Q: What does r2SCAN+rVV10 give for TaW2 [Fmmm]?
A: The volumetric mass density is 18.58 g/cc, the E_hull (compound itself excluded from the hull) is 50 meV atom⁻¹, the E_coh is 8.45 eV/atom and the total density of states (TDOS) at E_F is 0.41 per eV per atom.

Q: What does G0W0 from r2SCAN, with spin-orbit coupling where it matters, at 300 K give for Ca2Hf7O16 [R-3]?
A: The hole DOS effective mass (G0W0) is 3.93 m₀.

Task: estimate the AMSET without the carriers' screening of phonons (r2SCAN's bands fitted to HSE06's, with spin-orbit coupling) result for Cu2BeSiTe4 [I-42m].
Answer: polar optical phonon (POP) fraction of intrinsic hole scattering at 600 K 89 %, p-type power factor anisotropy at 600 K (AMSET, best-axis peak over worst-axis value at the same doping) 1.0, (S²σ)_max for hole doping along the highest-PF axis (AMSET, T = 600 K) 31.9 μW/(cm K²), electrical conductivity σ computed with AMSET for 10¹⁹ cm⁻³ hole doping at 600 K 186 S/cm and hole drift mobility μ computed using AMSET at a carrier density of 10¹⁹ cm⁻³ and 600 K 116 cm2/V·s

When LiYO2 (P21/c) is measured, the volume is 12.87 Å³/atom (diffraction).
Task: estimate the r²SCAN result for monoclinic LiYO2 [P21/c].
Answer: average volume per atom 13.0 Å3/atom

Task: estimate the r²SCAN result for V4BeC2 [Cmcm].
Answer: average volume per atom 10.3 Å3/atom

Q: What does r²SCAN give for CaGe4O9 [C2]?
A: The magnetic moment per atom is 0.00 μB per atom.

Task: estimate the Boltzmann equation in r2SCAN+U result for LaBiMn4O12 [P-31m] (temperature: 300).
Answer: mean relative phonon linewidth at room temperature (BTE, r2SCAN+U) 0.91 % and off-diagonal share of the phonon thermal conductivity at room temperature in an r2SCAN+U BTE calculation 4.00 %

Task: estimate the r²SCAN result for Ba4Ti3O10 [Fmm2].
Answer: maximum directional lattice thermal conductivity at room temperature from the Boltzmann transport equation with r2SCAN 4.22 W/m·K